Task: estimate the r2SCAN+rVV10 result for hexagonal AlN in P6₃/mmc, no. 194.
Answer: hole mass (harmonic mean over directions) 1.984 m_e

Q: What does DFT (LDA) give for anti-CdI2-type Ag₂F?
A: The volume is 13.7 Å³ per atom.
In the lab, it shows a volume of 14.56 Å³/atom (diffraction).

Task: estimate the SevenNet-0 (machine-learned potential) result for monoclinic AlIn₂Cu₃O₆ in C2/m, no. 12 (under biaxial strain of +3% in the (001) plane).
Answer: volume 13.3 Å³ per atom

Task: estimate the MACE-MPA-0+D3(BJ) (machine-learned potential) result for monoclinic ZnMgO₂ in Pm, no. 6 (under biaxial strain of -1.5% in the (001) plane).
Answer: energy relative to the unstrained cell 2.915 meV/atom and mean in-plane stress, positive in tension -2.569 GPa